S2MoO9 (P-3m1) | MACE-MPA-0 (machine-learned potential) (remark: without LO-TO splitting) | ω_max(Γ): 914 cm-1
LaHg3 (Pm-3m) | DFT (PBEsol) | atomic volume: 25.5 Å³ per atom
ordered TiSi0.625Ge0.375 (Pm) | MACE-MPA-0 (machine-learned potential) | atomic volume: 15.3 Å³ per atom
Ga2AlN3 (P63mc) | DFT (PBE) | a-axis length: 3.188 angstrom | unit-cell edge length c: 15.53 angstrom | density: 5.066 g/cm3 | average nearest-neighbor distance ⟨dNN⟩: 1.935 angstrom
C15 MgZn2 | DFT (PBE) | ΔEf: -0.12 eV atom⁻¹ [observed: MgZn2 (P63/mmc): formation enthalpy -32.7 kJ/mol (298 K, tin solution calorimetry)]
CdTe | PBE+D4 | ΔEf: -0.37 eV atom⁻¹ [observed: formation enthalpy -24.33 kcal/mol (ZnS type, 298 K)]
ordered W0.5Mo0.5S2, free-standing 2D crystal, uniaxial strain εxx = +1%, x ∥ shortest lattice vector | MACE-MPA-0 (machine-learned potential) | strain-induced change in total energy: 1.298 meV atom⁻¹ | uniaxial stress (tension positive): 1.403 N/m
MnFe2Ni3 (P2/m), (001) in-plane biaxial strain of +3%, no out-of-plane cell relaxation | DFT (PBE) | magnetic moment per atom: 1.80 Bohr magnetons per atom
W2NbCrN4 (P3m1), (0001) in-plane biaxial strain of -2% | r2SCAN meta-GGA | atomic volume: 9.5 Å³ per atom
Ba2SnTiO6 (P4mm), started as P4mm | HSE06 hybrid DFT | calculated direct band gap: 4.628 eV
GaAlN2 (R3m), R3m order with 25% unlike pairs | r²SCAN+rVV10 (remark: doubtful: it includes the strain energy of another functional's geometry) | ΔEf: -1.18 eV atom⁻¹
TaNbO5 (Pm) | DFT-LDA | calculated direct band gap: 2.450 eV
ordered CdS0.25Se0.25Te0.5 (R3m) | PET-OMAD-S (machine-learned potential) | ΔEf: -0.46 eV atom⁻¹
MoSeTe (P63mc), at 2 GPa | HSE06@PBE | calculated Eg: 0.91 eV
InAlAsP (Pmm2) | MACE-MPA-0 (machine-learned potential) | atomic volume: 24.8 Å³ per atom
Hg2SeTe (P3m1) | DFT (PBEsol) | density: 7.929 g/cm3 | average nearest-neighbor distance ⟨dNN⟩: 2.704 angstrom | a-axis length: 4.477 angstrom | unit-cell edge length c: 7.333 angstrom | mean distance between the mercury site and the 4 closest atoms: 2.746 angstrom